1. trigonal ordered Ba0.5Ca0.5CuZn [#164]: LDA volume per atom 21 Å^3/atom
2. wurtzite zinc telluride, pressurized to 2 GPa: MACE-MPA-0 (machine-learned potential) volume per atom 29 Å^3/atom [lab value: ZnTe (P63mc) at ambient pressure: volume = 27.59 Å³/atom (diffraction)]
3. M-type yttrium tantalate, under uniaxial strain of +1% in the [100] direction: HSE06 volume per atom 12 Å^3/atom [lab value: unstrained YTaO4 (P2/c): volume = 12.22 Å³/atom (diffraction)]
4. Ti2RuAl [Immm]: HSE06 volume per atom 15 Å^3/atom
5. orthorhombic Mo9 Ta2 Ti1 [#71]: HSE06 volume per atom 16 Å^3/atom
6. MgSiSe3 [R-3]: LDA volume per atom 21 Å^3/atom
7. tetragonal Bi2 Cd1 Si1 [#122]: r²SCAN volume per atom 34 Å^3/atom
8. rhombohedral ordered Si0.5Ge0.5 [#166], ε_biax = +1% in the (11-20) plane: GFN1-xTB (tight binding) volume per atom 23 Å^3/atom
9. wolframite-type ScTaO4 [P2/c]: PBEsol volume per atom 12 Å^3/atom
10. monoclinic Cd1 Li2 S3 Se1 Sn1 [#8]: PET-MAD-S 1.6 (machine-learned potential) volume per atom 23 Å^3/atom
11. BaMgPH [P63mc], -1% biaxial strain in the (0001) plane: r2SCAN+D3(BJ) volume per atom 22 Å^3/atom
12. tetragonal Ca1 Cs2 Mg1 Sb2 [#115]: PBEsol volume per atom 38 Å^3/atom
13. hexagonal Ag1 C2 Cu1 V4 [#187]: PET-MAD-S 1.6 (machine-learned potential) volume per atom 12 Å^3/atom
14. monoclinic Co3 Fe1 Mn2 Si6 [#12]: r²SCAN volume per atom 10 Å^3/atom
15. monoclinic Cu2 Ge1 Mg1 Se3 Te1 [#8]: r²SCAN volume per atom 24 Å^3/atom
16. monoclinic Br6 Lu1 Sb1 [#5]: MACE-MPA-0+D3(BJ) (machine-learned potential) volume per atom 33 Å^3/atom
17. trigonal GeS2 (germanium(IV) sulfide) [#152]: PBEsol volume per atom 23 Å^3/atom [lab value: GeS2 (I-42d): volume = 22.88 Å³/atom (diffraction)]
18. chalcopyrite zinc silicon nitride, ε_biax = +3% in the (110) plane: PET-MAD-S 1.6 (machine-learned potential) volume per atom 11 Å^3/atom
19. orthorhombic Pt2 Sr1 Y1 [#38]: PBEsol volume per atom 23 Å^3/atom
20. rhombohedral Cd2 S5 Te2 Zn5 [#160]: Stillinger-Weber (force field) volume per atom 24 Å^3/atom
21. tetragonal Mg3 Pd4 Ti1 [#123]: PBEsol volume per atom 16 Å^3/atom
22. BaN3Cl [P21/m]: HSE06 volume per atom 20 Å^3/atom
23. orthorhombic S2 Sc2 Te1 [#71], ε_biax = +1.5% in the (100) plane: PBEsol volume per atom 25 Å^3/atom
24. tetragonal Ag2 Cd1 Ge1 S4 [#82]: PET-OMat-S (machine-learned potential) volume per atom 24 Å^3/atom
25. tetragonal ordered CuIn0.5Al0.5S2 [#121]: PBEsol+U volume per atom 19 Å^3/atom
26. triclinic ordered Zn0.5Cd0.5AlI4 [#1]: SevenNet-l3i5+D3(BJ) (machine-learned potential) volume per atom 37 Å^3/atom
27. Rb2AuCl [R3m]: PET-OMat-S (machine-learned potential) volume per atom 41 Å^3/atom
28. Si4GeSn3 [Pmm2], at 1 GPa: PET-OMAD-S (machine-learned potential) volume per atom 25 Å^3/atom
29. tetragonal ordered BeS0.5Se0.5 [#122], pressurized to 15 GPa: PET-OMat-S (machine-learned potential) volume per atom 14 Å^3/atom
30. tetragonal Cu1 Mg4 Zn1 [#97]: PET-OMat-S (machine-learned potential) volume per atom 19 Å^3/atom
31. tetragonal Ce1 Co1 Fe1 P2 [#119]: HSE06 volume per atom 14 Å^3/atom
32. monoclinic Cl6 Hg1 Pt1 [#12]: rVV10 volume per atom 25 Å^3/atom